Simulation summary

fluorite-type titanium(II) hydride (at 6 GPa) was studied in r2SCAN, where its density of states within about 0.2 eV of the Fermi level equals 0.522 states/eV per atom, its mean Fermi velocity equals 2.057 10⁵ m/s, its Drude plasma energy (mean over directions) equals 3.095 eV and its resistivity times mean free path, ρλ (mean over directions) equals 10.44 10⁻¹⁶ Ω m².
Within PET-OMat-S+D3(BJ) (machine-learned potential), ordered Ge₀.₅Si₀.₅C [P-6m2, #187] (-3% uniaxial strain along [1-100]) is found to have a volume of 13.7 Å³ per atom.
Y₂C (yttrium hypocarbide) [R-3m, #166] (-1% biaxial strain in the (0001) plane) was studied in r2SCAN, where its volume equals 22.8 Å³ per atom. As measured, unstrained Y2C (R-3m) has a volume of 22.71 Å³/atom (diffraction).
Within PET-OMat-S (machine-learned potential), Al₃Rh [Pm-3m, #221] is found to have a lowest optical phonon at the zone centre (negative if imaginary) of 123.7 cm⁻¹.
Within LDA, AlB2-type yttrium diboride (+2% uniaxial strain along [11-20], other dimensions held) (remark: without LO-TO splitting) is found to have a top optical phonon of 639 cm⁻¹.
Within PBEsol, AuK₂P [Cmcm, #63] (remark: without LO-TO splitting) is found to have a top optical phonon of 321 cm⁻¹.
Within PBEsol, Al₅MoTi₂ [P4/mmm, #123] is found to have a shear modulus (Hill average) of 67.33 GPa, a Young's modulus (Hill average) of 172.1 GPa, an elastic constant C11 of 176.8 GPa, an elastic constant C12 of 133.3 GPa, an elastic constant C13 of 84.85 GPa and an elastic constant C33 of 202.8 GPa.
Al₆TaTi [Cmmm, #65] was studied in RPBE, where its energy of formation equals -0.36 eV per atom.
Within PET-OMAD-S (machine-learned potential), Ru₂Si₂Y [I4/mmm, #139] (remark: without LO-TO splitting) is found to have a top optical phonon of 393 cm⁻¹.
Within PBE, zinc-blende ZnS [F-43m] (at 10 GPa) is found to have a calculated band gap of 2.51 eV. When ZnS (zincblende, F-43m) at ambient pressure is measured, the band gap is 3.66 eV (300 K, direct).
Within PET-MAD-S 1.6+D3(BJ) (machine-learned potential), rhombohedral potassium metaniobate [R3m, #160] (-1.5% biaxial strain in the (0001) plane) is found to have a volume of 12.7 Å³ per atom. Experimentally, unstrained KNbO3 (P4mm) has a volume of 12.98 Å³/atom (diffraction).
ordered Cd₀.₅Hg₀.₅Se [R3m, #160] was studied in r2SCAN (remark: doubtful: the gap is so narrow that the bands may be crossed or inverted), where its calculated smallest direct gap equals 0.035 eV.
NaCl-type hafnium(IV) carbide was studied in r2SCAN, where its energy of formation equals -1.18 eV per atom. As measured, it has a formation enthalpy of -219 kJ/mol (NaCl type).
Within LDA, B1 rubidium iodide is found to have a calculated band gap of 3.74 eV. As measured, it has a band gap of 6.1 eV (rocksalt).
OsC2 [Immm] (on the lattice of OsB2) was studied in PBEsol, where its density of states within about 0.4 eV of the Fermi level equals 0.311 states/eV per atom, its Drude plasma energy (mean over directions) equals 4.821 eV and its resistivity times mean free path, ρλ (mean over directions) equals 11.80 10⁻¹⁶ Ω m².
matlockite-type BrFSr was studied in HSE06, where its calculated band gap equals 6.44 eV.